* K2TeOF4 in #63, pressure: 20 GPa: PET-OMAD-S (machine-learned potential) volume 12.4 Å³/atom [experiment: K2TeOF4 (Cmcm) at ambient pressure: volume = 17.95 Å³/atom (diffraction)]
* ScTaMo2 in #10, (001)-plane biaxial strain: -1%: GGA-PBE volume 17.3 Å³/atom
* ZrMoS5 in #6: PET-OMAD-S (machine-learned potential) volume 22.0 Å³/atom
* Sc2InYN4 in #10: GGA-PBE volume 12.7 Å³/atom
* AuIn in #123: MACE-MPA-0 (machine-learned potential) volume 21.1 Å³/atom
* PdCoSi2 in #26: PET-OMat-S (machine-learned potential) volume 13.3 Å³/atom
* Na3BN2 in #14, (100)-plane biaxial strain: -0.8%: r²SCAN volume 13.4 Å³/atom [experiment: unstrained Na3BN2 (P21/c): volume = 13.87 Å³/atom (diffraction)]
* YTaO4 in #115: GGA-PBE volume 11.7 Å³/atom [experiment: YTaO4 (P2/c): volume = 12.21 Å³/atom (diffraction)]
* TiS2 in #164, uniaxial [1-100] strain of -1.2%: PBE+D3(BJ) volume 17.8 Å³/atom [experiment: unstrained TiS2 (P-3m1): volume = 19.14 Å³/atom (diffraction)]
* W3MoO12 in #75, uniaxial [001] strain of -2%: GGA-PBEsol volume 13.4 Å³/atom
* TaSnSe4 in P-6m2: rVV10 volume 24.5 Å³/atom
* TaNbP2 in #25: r²SCAN volume 15.9 Å³/atom